We ran r2SCAN+rVV10 on the scandium bismuth telluride Sc3Bi2Te in C2/m, no. 12 and found that its volume is 26 A^3/atom.

When Y5PTe4 in I4/mmm is calculated with r2SCAN+rVV10, the volume is 28 A^3/atom.

We ran r2SCAN+rVV10 on Ca3Zn2Sb4 in C2/m and found that its volume is 27 A^3/atom.

In the lab, Ge2Na4Te5 (P-1) shows a volume of 31.18 Å³/atom (diffraction). We ran r2SCAN+rVV10 on Ge2Na4Te5 in P-1, no. 2 and found that its volume is 30 A^3/atom.

We ran r²SCAN on Tb5Pd2In4 intermetallic in Pbam, no. 55 and found that its volume is 24 A^3/atom.

We ran r2SCAN+rVV10 on the cesium lead chloride Cs3Pb4Cl12 in Im-3, no. 204 and found that its volume is 36 A^3/atom.

When Na3PaPu2S6 in C2/m is calculated with r²SCAN, the volume is 24 A^3/atom.

We ran r²SCAN on Pt2ZnIn intermetallic in I4/mmm, no. 139 and found that its volume is 16 A^3/atom.

We ran r2SCAN+rVV10 on Nb2PtSe4S2 in C2/m and found that its volume is 21 A^3/atom.

When Ca2Pd4AlSn3 intermetallic in P-4m2, no. 115 is calculated with r²SCAN, the volume is 21 A^3/atom.

When ZrNi6Zn6 intermetallic in Immm, no. 71 is calculated with r²SCAN, the volume is 13 A^3/atom.

When the calcium molybdenum fluoride CaMoF6 in C2/m, no. 12 is calculated with r2SCAN+U, the volume is 18 A^3/atom.